Calculated properties

| compound | space group | system | functional | remark | result | experiment |
|---|---|---|---|---|---|---|
| BaEu4Li | P4/mmm, #123 | - | SevenNet-l3i5 (machine-learned potential) | - | E_form 0.03 eV per atom | - |
| LiO2Cl | Cmcm | - | DD-r2SCANH | - | theoretical band-gap energy 7.09 eV | - |
| BaZrN2O8 | P-3m1, #164 | - | r2SCAN | - | lowest optical-branch frequency at the BZ center (negative for an imaginary mode) -152.6 cm⁻¹ | - |
| CoPd3 | P4/mmm, #123 | biaxial ε∥ = -2%, (001) plane | PBEsol | - | V/N 13.5 Å³ per atom | - |
| BeCd4S2Se3 | R3m, #160 | - | PET-OMat-S (machine-learned potential) | - | E_form -0.57 eV per atom | - |
| Lu2Si2Se7 | C2/m, #12 | - | N12 | doubtful: it includes the strain energy of another functional's geometry | E_form -0.77 eV per atom | - |
| ScTiPt2 | P4/mmm, #123 | - | r2SCAN | - | bulk resistivity × MFP, basal plane 7.481 10⁻¹⁶ Ω m²; ρ0λ along c 27.35 10⁻¹⁶ Ω m² | - |
| vanadium trialuminide (VAl3) | Pm-3m, #221 | under 12 GPa pressure | r2SCAN | - | V/N 13.4 Å³ per atom | - |
| KFeF6 | R-3m, #166 | - | B3LYP | - | theoretical band-gap energy 3.93 eV | - |
| Zr3GaC | Pm-3m, #221 | - | HSE06 | - | lowest optical-branch frequency at the BZ center (negative for an imaginary mode) 117.6 cm⁻¹ | - |
| BaTa2S6 | P-31m, #162 | - | SevenNet-l3i5 (machine-learned potential) | - | GH 10.69 GPa; VRH Young's modulus 29.22 GPa; elastic constant C11 78.33 GPa; elastic constant C12 46.56 GPa; elastic constant C13 23.40 GPa; elastic constant C33 33.41 GPa | - |
| magnesium silicide (Mg2Si) | P4/nmm, #129 | - | HSE06 | doubtful: it includes the strain energy of another functional's geometry | E_form -0.07 eV per atom | Mg2Si (Fm-3m): formation enthalpy -0.23 eV/atom |